1. chromium(II) selenide (CrSe) in No. 131: r2SCAN+rVV10 total magnetic moment per atom 2.00 μ_B/atom
2. potassium tetrafluoromanganate(II) (K2MnF4) in No. 139: HSE06 hybrid DFT total magnetic moment per atom 0.00 μ_B/atom
3. Mn1 Ni1 Se3 in No. 164: r2SCAN+rVV10 (remark: the magnetic order is undecided) total magnetic moment per atom 0.66 μ_B/atom
4. O5 Pa1 Ta1 in No. 51: r2SCAN meta-GGA total magnetic moment per atom 0.00 μ_B/atom
5. I1 Ir1 Te1 in No. 11: r2SCAN+D4 total magnetic moment per atom 0.00 μ_B/atom
6. alpha-manganese orthogermanate: r2SCAN meta-GGA total magnetic moment per atom 0.00 μ_B/atom
7. Mo1 Pt3 in No. 221: GGA-PBE total magnetic moment per atom 0.47 μ_B/atom
8. VMo3O6 in R32: r2SCAN+U total magnetic moment per atom 0.00 μ_B/atom
9. Co1 I4 Tl2 in No. 4: r2SCAN+U+rVV10 total magnetic moment per atom 0.00 μ_B/atom
10. YOsGa in Pnma: r2SCAN meta-GGA total magnetic moment per atom 0.00 μ_B/atom
11. Ge1 Hf1 Ni1 in No. 62: GGA-PBE total magnetic moment per atom 0.00 μ_B/atom
12. Be1 Rh2 Si1 Sr1 in No. 107: r2SCAN meta-GGA total magnetic moment per atom 0.00 μ_B/atom
13. Lu12 Ni2 Sn3 in No. 139: r2SCAN meta-GGA total magnetic moment per atom 0.00 μ_B/atom
14. Br4 Cu1 V1 in No. 2: r2SCAN+U+rVV10 total magnetic moment per atom 0.33 μ_B/atom
15. In1 K1 S4 Zr1 in No. 11: r2SCAN meta-GGA total magnetic moment per atom 0.00 μ_B/atom
16. ZrBrCl in P21/m: r2SCAN+rVV10 total magnetic moment per atom 0.00 μ_B/atom
17. Fe1 Li2 O3 in No. 14: r2SCAN+U total magnetic moment per atom 0.00 μ_B/atom
18. Be3O2F2 in Cmc21: r2SCAN meta-GGA total magnetic moment per atom 0.00 μ_B/atom
19. zinc phosphorus trisulfide (Zn2P2S6) in No. 5: r2SCAN+rVV10 total magnetic moment per atom 0.00 μ_B/atom
20. Cu1 I3 Te2 W3 in No. 2: r2SCAN+rVV10 total magnetic moment per atom 0.00 μ_B/atom
21. F6 Ge1 O1 S2 in No. 1: r2SCAN+D4 total magnetic moment per atom 0.00 μ_B/atom
22. As1 Zr2 in No. 12: r2SCAN meta-GGA total magnetic moment per atom 0.00 μ_B/atom
23. rock-salt europium selenide: r2SCAN meta-GGA total magnetic moment per atom 3.50 μ_B/atom; vs experimental value: saturation moment per atom 3.35 μB (powder, saturation magnetization extrapolated to 0 K)
24. tellurium dioxide (TeO2) in No. 52: r2SCAN+D4 total magnetic moment per atom 0.00 μ_B/atom